tetragonal Al4InAs4Sb (space group I-4m2) by DSH -> strong-absorption edge at α = 10 × 10⁴ cm⁻¹ 2.872 eV, reflectance at 589 nm 29.19 %, n(589 nm) 3.349, optical constant k at λ = 589 nm 0.068, n(193 nm) 1.667, optical constant k at λ = 193 nm 2.798
monoclinic Ni7V2 (space group C2/m), at the lattice parameters of Ta2Ni7 by LAK -> average DOS within approximately ±0.2 eV of the Fermi level 1.018 states/eV per atom
orthorhombic AlRuCo3Ti3 (space group C222_1) by PBEsol+DMFT -> largest screened d-shell local moment in the paramagnetic phase 0.407 μB, maximum instantaneous local moment of a d shell 1.588 μB, mass enhancement factor 1.573
AlMn2B2 MAB phase, magnetic configuration: parallel by DFT-LDA -> theoretical energy gap 0.00 eV [expt.: AlMn2B2 (Cmmm): band gap 0 eV (metallic, no gap)]
Ag3CuRu2 (space group Amm2), -0.75% biaxial strain in the (001) plane by PBEsol+DMFT -> theoretical energy gap 0.00 eV
Ce2CuRuSi2 (space group P-4m2), +0.75% biaxial strain in the (001) plane by SevenNet-l3i5 (machine-learned potential) -> strain energy per atom 0.950 meV per atom, average in-plane stress (tensile positive) 1.048 GPa
Fe3N2 (space group I4/mmm), spins alternating (110) planes by PBEsol+SOC -> average DOS within approximately ±0.4 eV of the Fermi level 1.079 states/eV per atom, maximum atom-resolved spin moment 2.464 μB, largest orbital moment magnitude on any atom 0.045 μB
hexagonal Pt2Ge3 (space group P6_3/mmc) by HSE -> average DOS within approximately ±0.2 eV of the Fermi level 0.282 states/eV per atom